Calculated properties

We ran GGA-PBEsol on BaCaAu2Zn2 (P-3m1) and found that its calculated bandgap energy is 0.0 eV. We ran r²SCAN on RhMoZrHf (P4mm) (at a pressure of 3 GPa) (remark: without LO-TO splitting) and found that its highest Γ-point phonon frequency is 221 cm⁻¹. When tetragonal CuSrO2 is calculated with PET-OMAD-S (machine-learned potential) (remark: without LO-TO splitting), the highest Γ-point phonon frequency is 506 cm⁻¹. Measurements on CuSrO2 (Cmcm) find a highest zone-centre phonon of 580 cm⁻¹ (single crystal, polarized far-infrared reflectivity fit). When A15 CoV3 is calculated with PBEsol+DMFT, the calculated bandgap energy is 0.0 eV. We ran r²SCAN on Cu3Ni2 (P-3m1) and found that its cell volume per atom is 12 Å³ per atom. When Al8PAs3Sb4 (R3m) is calculated with GGA-PBEsol, the lowest ω_opt(Γ) (< 0 if imaginary) is 29.16 cm⁻¹, the direction-averaged lattice contribution to the thermal conductivity at 300 K is 18.12 W/mK, the in-plane (⊥ c) lattice thermal conductivity at 300 K is 21.59 W/mK, the κ_L along the c axis at 300 K is 11.18 W/mK and the isotropic average of the lattice thermal conductivity tensor at 300 K in the absence of isotopic disorder is 18.27 W/mK. When Ge4AsP3Se4 (P1) is calculated with r2SCAN+D3(BJ), the mean interatomic distance between phosphorus and its 3 nearest neighbouring atoms is 2.342 Å. When Al4Cu2Rh (R-3m) is calculated with r2SCAN+SOC, the calculated bandgap energy is 0.0 eV. When Zn2PdCoN (P4/mmm) is calculated with OFR2, the cell volume per atom is 12 Å³ per atom. When PbGe12Si3 (P3m1) is calculated with LDA, the ΔE_f is 0.1 eV per atom. When La6In2NO (Fm-3m) is calculated with PET-OMAD-S (machine-learned potential), the shear modulus (VRH average) is 27.42 GPa, the modulus of elasticity (Hill average) is 72.07 GPa, the C11 is 116.4 GPa, the C12 is 38.78 GPa, the C44 is 21.67 GPa and the isotropic Poisson ratio (VRH) is 0.314. We ran MACE-MPA-0 (machine-learned potential) on Ag5Sc (P4/mmm) and found that its incompressibility is 78 GPa. We ran LC-ωPBE on GaCu2BS4 (I-4) ([100] axis strained uniaxially by +1.5%) and found that its cell volume per atom is 16 Å³ per atom. When MgSrO2 (P3_121) is calculated with r²SCAN, the ΔE_f is -2.8 eV per atom. When HgBa2O2Cl2 (C2/m) is calculated with LDA, the shear modulus (VRH average) is 18.18 GPa, the modulus of elasticity (Hill average) is 48.83 GPa, the isotropic Poisson ratio (VRH) is 0.343, the longitudinal sound speed in the polycrystalline material is 3.554 km/s and the shear sound speed (polycrystalline) is 1.739 km/s. We ran DD-r2SCANH on Mg2GeO4 (Fd-3m) (+2% biaxial strain in the (001) plane) and found that its calculated minimum direct energy gap is 6.834 eV. Experimentally, Mg2GeO4 (spinel, Fd-3m) has an optical gap of 5.1 eV (film, spectroscopic ellipsometry). We ran GGA-PBEsol on SnPtS (Pca2_1) and found that its elastic Debye temperature θ_D is 320.7 K. When Ta2RuAlN2 (P4/nmm) is calculated with PET-MAD-S 1.6 (machine-learned potential), the ΔE_f is -0.7 eV per atom. When Zn4Cd3O7 (R3m) is calculated with HSE, the calculated minimum direct energy gap is 1.313 eV and the direction-averaged hole mass m_h (harmonic mean) is 0.886 m_e. When ordered ZnSe0.125Te0.875 (P-4m2) is calculated with evGW0@PBEsol, the calculated bandgap energy is 2.1 eV. When galena (lead monosulfide) (Fm-3m) (+1% equibiaxial strain in (111)) is calculated with PET-OMAD-S (machine-learned potential) (remark: without LO-TO splitting), the highest Γ-point phonon frequency is 72 cm⁻¹. Experimentally, unstrained PbS (Fm-3m) has a highest zone-centre phonon of 65.04 cm⁻¹ (300 K, zone-centre TO phonon). When InTlS (Cmcm) (in the unit cell of KInS) is calculated with HSE, the calculated bandgap energy is 0.0 eV. We ran r2SCAN+D3(BJ) on LaYCu2Se4 (P-3m1) and found that its effective mass of electrons is 0.71 m_e. When NiTaHfSi3 (Amm2) is calculated with HSE, the incompressibility is 157 GPa.